[PBE+D4+SOC] β-InSe [P63/mmc]: V/N = 29.4 Å³ per atom
[SevenNet-l3i5 (machine-learned potential)] WAl3 [No. 139]: V/N = 15.1 Å³ per atom
[DFT-PBE] cubic germanium(II) telluride [No. 225]: V/N = 27.0 Å³ per atom; vs experimental value: volume 26.81 Å³/atom (diffraction)
[MACE-MPA-0 (machine-learned potential)] hexagonal barium vanadium trisulfide [No. 194]: V/N = 22.0 Å³ per atom; vs experimental value: volume 21.97 Å³/atom (diffraction)
[PET-OMAD-S (machine-learned potential)] Si2CN4 [No. 41], (001) plane strained biaxially by +1%: V/N = 13.6 Å³ per atom
[PBE+U] CaZrV2O8 [No. 119]: V/N = 13.1 Å³ per atom
[DFT-PBE] InGaPAs [No. 115]: V/N = 25.0 Å³ per atom
[DFT-PBEsol] CdHgZnTe3 [No. 156]: V/N = 32.1 Å³ per atom
[MACE-MPA-0 (machine-learned potential)] IrPd2NiGe2 [P-4m2], +1.2% uniaxial strain along [100]: V/N = 15.0 Å³ per atom
[DFT-PBEsol] NaCaHfNbO6 [No. 216]: V/N = 12.9 Å³ per atom
[SevenNet-l3i5 (machine-learned potential)] cubic strontium titanium oxide, +1.5% uniaxial strain parallel to [111]: V/N = 12.4 Å³ per atom; vs experimental value: unstrained SrTiO3 (Pm-3m): volume 11.91 Å³/atom (diffraction)
[DFT-PBEsol] Cs4MnAs2Cl12 [R-3m], -0.75% uniaxial strain along [1-100]: V/N = 28.4 Å³ per atom
[DFT (r2SCAN)] Al3PAs2 [No. 119], -2.25% uniaxial strain parallel to [100]: V/N = 21.8 Å³ per atom
[DFT-PBEsol] Hf2WTiO8 [No. 6]: V/N = 11.6 Å³ per atom
[DFT-PBE] Hg3Li [No. 194]: V/N = 22.4 Å³ per atom
[SevenNet-l3i5 (machine-learned potential)] Ga6SbAs5 [No. 156], (11-20) plane strained biaxially by +3%: V/N = 25.7 Å³ per atom
[SevenNet-l3i5 (machine-learned potential)] Ta2Nb2TiN5 [No. 12]: V/N = 10.7 Å³ per atom
[DFT-PBEsol] SrInAlO4 [No. 160]: V/N = 13.3 Å³ per atom
[DFT-PBEsol] Na4MoWO8 [No. 216], +1.2% uniaxial strain parallel to [110]: V/N = 13.6 Å³ per atom
[DFT-PBE] Al2AsSb [No. 160], (11-20) plane strained biaxially by -1%: V/N = 26.4 Å³ per atom
[PET-OMAD-S (machine-learned potential)] ZrTi2Zn2Sn2 [No. 69], (010) plane strained biaxially by -1%: V/N = 17.6 Å³ per atom
[vdW-DF-cx+U] CdZnO2 [No. 160]: V/N = 13.3 Å³ per atom
[optB88-vdW] VWC2 [No. 25], (001) plane strained biaxially by -3%: V/N = 9.6 Å³ per atom
[rev-vdW-DF2] W3MoS6Se2 [Imm2]: V/N = 18.9 Å³ per atom
[r2SCAN+rVV10] 1T-tantalum(IV) selenide: V/N = 22.3 Å³ per atom; vs experimental value: TaSe2 (P63/mmc): volume 21.67 Å³/atom (diffraction)
[DFT (LDA)] Mo2IrCu [No. 25], under 4 GPa pressure: V/N = 13.6 Å³ per atom
[DFT (r2SCAN)] cobalt metal [No. 225]: V/N = 10.8 Å³ per atom; vs experimental value: volume 11.17 Å³/atom (diffraction)
[DFT-PBEsol] W4VN5 [I4/m], at 1.5 GPa: V/N = 9.9 Å³ per atom
[DFT-PBE] rhombohedral bismuth iron oxide [No. 161], under 2.5 GPa pressure: V/N = 12.5 Å³ per atom; vs experimental value: BiFeO3 (R3c) at ambient pressure: volume 12.46 Å³/atom (298 K, diffraction)
[DFT (r2SCAN)] cubic perovskite barium ruthenium trioxide [No. 221], under 4 GPa pressure (remark: doubtful): V/N = 12.7 Å³ per atom; vs experimental value: BaRuO3 (R-3m) at ambient pressure: volume 13.78 Å³/atom (diffraction)
[DFT-PBE] hexagonal FeTe [P63/mmc]: V/N = 18.5 Å³ per atom; vs experimental value: volume 17.67 Å³/atom (diffraction)
[PBE+D3(BJ)] Sn3S5Se [No. 156], (0001) plane strained biaxially by -1.5%: V/N = 22.6 Å³ per atom